We ran GGA-PBEsol on BaPbTi₂O₆ (space group Pmm2) and found that its lattice constant a is 3.933 Å, its lattice constant b is 7.851 Å and its lattice constant c is 4.099 Å.
When a (001)-oriented surface of ε-FeSi (space group P2₁3) (thickness t = 8.8 Å) is calculated with r2SCAN meta-GGA (remark: doubtful), the work function is 4.45 eV.
When a (110)-oriented surface of zinc-blende AlN (thickness t = 12.4 Å) is calculated with GGA-PBE, the calculated smallest direct gap is 2.952 eV. In the lab, AlN (F-43m) shows a smallest direct gap of 5.93 eV (film, spectroscopic ellipsometry).
We ran GGA-PBEsol on InGaAlP₃ (space group Imm2) and found that its energy of formation is -0.38 eV/atom.